Calculated properties

- Co3Sn2S2 (space group R-3m), spins ferromagnetic: WC electronic density of states near the Fermi level (within about 0.4 eV) 0.530 states/eV per atom, spin polarisation in the vicinity of the Fermi level 18.21 %, maximum site-projected spin moment 0.296 Bohr magnetons; vs experimental value: Co3Sn2S2 (rhombohedral shandite, R-3m): ordered moment 0.3 μB (for Co, earlier transport measurements as cited)
- ordered W₀.₅Mo₀.₅Se₀.₂₅Te₁.₇₅ (space group Pm), (001)-plane biaxial strain: -1%: PBE+D3(BJ) unit cell dimension a 6.212 Å, cell parameter along the b axis 3.412 Å, cell length c 13.64 Å, mass density 8.837 g cm⁻³, average nearest-neighbour interatomic distance 2.687 Å, shortest bond length from Mo to its first coordination sphere 2.526 Å
- SnGeSi12 (space group R3m), -0.75% biaxial strain in the (0001) plane: PBEsol computed energy gap 0.00 eV
- NiPt (space group R-3m): PBE unit cell dimension a 2.714 Å, cell length c 12.76 Å, mass density 15.54 g cm⁻³, average nearest-neighbour interatomic distance 2.641 Å, shortest bond length from Ni to its first coordination sphere 2.641 Å, largest Ni–ligand distance in the first coordination shell 2.714 Å
- Cu₂SnS₃ (space group Cm), Cm-ordered: PBE electronic density of states near the Fermi level (within about 0.4 eV) 0.408 states/eV per atom, energy relative to the Cc ordering 57.08 meV/atom
- CuGaBr₄ (space group C2/m), +1% uniaxial deformation along [010], cell otherwise fixed: LDA strain energy per atom 0.538 meV/atom, applied uniaxial stress (σ > 0 for tension) 0.745 GPa
- Sn2ZrHfO6 (space group R3m): PBEsol formation enthalpy -2.54 eV atom⁻¹
- YIn₂Cu₃O₆ (space group C2/m), -1.2% uniaxial strain parallel to [001]: PBEsol largest In–ligand distance in the first coordination shell 2.194 Å, mean lateral strain ε_lat 0.541 %
- TiSi (space group Cmmm), +0.5% uniaxial strain parallel to [001]: PET-OMat-S (machine-learned potential) (remark: without LO-TO splitting) highest-frequency Γ mode without LO–TO splitting 365 1/cm
- CuSbS2 (space group R-3m): PET-OMat-S (machine-learned potential) formation enthalpy -0.10 eV atom⁻¹; vs experimental value: CuSbS2 (Pnma): formation enthalpy -119 kJ/mol (298 K, EMF)
- BaCaLuAsO6 (space group P42/mmc): MACE-MPA-0 (machine-learned potential) highest Γ-point phonon frequency of the simulation cell 749.9 1/cm, energy relative to the F-43m ordering -6.943 meV/atom
- VNbO₄ (space group Cmmm), (001)-plane biaxial strain: +0.5%: PBEsol total magnetic moment per atom 0.30 μB per atom
- Ba₂SbTaO₆ (space group P4/mmm), at 8 GPa: PBE V/N 14.6 Å³ per atom
- MnCoB₂ (space group Pmn2₁), -1.2% uniaxial strain parallel to [001]: PBE electronic density of states near the Fermi level (within about 0.2 eV) 0.509 states/eV per atom, spin polarisation in the vicinity of the Fermi level -45.18 %, maximum site-projected spin moment 1.754 Bohr magnetons, strain energy per atom 1.479 meV/atom, applied uniaxial stress (σ > 0 for tension) -4.764 GPa
- ordered Ge₁.₅Si₁.₅N₄ (space group P-6), (0001)-plane biaxial strain: +1.6%: LAK conduction-band effective mass 0.35 mₑ
- ordered Ge₂.₅Si₀.₅N₄ (space group Pm): r2SCAN mean electronic dielectric constant ε∞ 4.747
- PtPdSi (space group F-43m), -3% uniaxial strain parallel to [001]: PET-MAD-S 1.6 (machine-learned potential) (remark: without LO-TO splitting) highest-frequency Γ mode without LO–TO splitting 320 1/cm
- HfNb4C2N3 (space group R3m), +0.8% biaxial strain in the (0001) plane: PBEsol V/N 11.0 Å³ per atom
- ordered WSe₁.₅Te₀.₅ (space group Pmm2): PET-OMat-S+D3(BJ) (machine-learned potential) lowest zone-center optical phonon frequency (negative if imaginary) 20.98 1/cm
- Ir₂TlPb₂ (space group P-3m1): PBE Fermi-level density of states 0.318 states/eV per atom
- ordered Cs₀.₅K₁.₅CrF₆ (space group P-4m2): PBE+U V/N 17.9 Å³ per atom
- Sc₂CoNiO₆ (space group P4mm): PBEsol V/N 10.5 Å³ per atom
- Y₂TiSiO₇ (space group Cm): BLYP+U computed energy gap 4.73 eV
- ordered W₀.₇₅Mo₀.₂₅Se₀.₅Te₁.₅ (space group Pm): optB88-vdW electronic density of states near the Fermi level (within about 0.4 eV) 0.281 states/eV per atom